First-principles data

[AM05] YAl2 (space group Fd-3m): calculated band gap = 0.00 eV; vs expt.: band gap = 0 eV (a metal, no gap)
[optB86b-vdW] Ti2CS (space group P63/mmc): calculated band gap = 0.00 eV; vs expt.: band gap = 0 eV (MAX phase, a metal, no gap)